DFT results

RuCoPtSi6 in Imm2 (-0.75% biaxial strain in the (100) plane) was studied in LAK, where its density of states within about 0.2 eV of the Fermi level equals 0.175 states/eV per atom, its energy relative to the unstrained cell equals 1.709 meV/atom and its mean in-plane stress, positive in tension equals -2.395 GPa. orthorhombic ScTaNb<sub>2</sub>Mn<sub>2</sub> in Imm2 (at 10 GPa) was studied in DFT-PBEsol, where its density of states within about 0.2 eV of the Fermi level equals 0.711 states/eV per atom. Within DFT-PBEsol, hexagonal ordered In<sub>0.5</sub>Al<sub>0.5</sub>As in P-6m2 is found to have a density of 4.913 g/cm³, a mean distance to the nearest neighbour of 2.580 Å, a lattice constant a of 4.469 Å, a lattice constant c of 5.700 Å and a mean distance from the As site to its 5 nearest neighbours of 2.688 Å. Within DFT-PBEsol, rutile (titania) (uniaxial [001] strain of -1%) is found to have a lattice constant a of 4.610 Å, a lattice constant c of 2.913 Å, a density of 4.284 g/cm³, a mean distance to the nearest neighbour of 1.937 Å, a shortest distance from O to its first shell of neighbours of 1.937 Å and a longest distance from O to its first shell of neighbours of 1.983 Å. Measurements on unstrained TiO2 (rutile, P42/mnm) find a = 4.594 Å and a density of 4.23 g/cm³. Within DFT-PBE, orthorhombic Ni<sub>2</sub>InSb in Pmma (uniaxial [001] strain of +1%) is found to have a longest distance from Ni to its first shell of neighbours of 2.651 Å and a mean transverse strain of -0.321 %. Within optB86b-vdW, cubic KBr (potassium bromide) in Pm-3m is found to have an electron effective mass of 0.33 electron masses. In experiments on KBr (phase not stated), the electron mass is 0.7 m_e (polaron mass, at 5 K or lower, cyclotron resonance). monoclinic ordered Zr<sub>0.5</sub>Hf<sub>0.5</sub>O<sub>2</sub> in P2<sub>1</sub> was studied in DFT-PBE, where its electron effective mass equals 1.51 electron masses. cubic CoTe<sub>2</sub> (cobalt ditelluride) in Pa-3 was studied in DFT (LDA) (remark: doubtful: it includes the strain energy of another functional's geometry), where its energy relative to the Pnnm structure equals 12.16 meV/atom.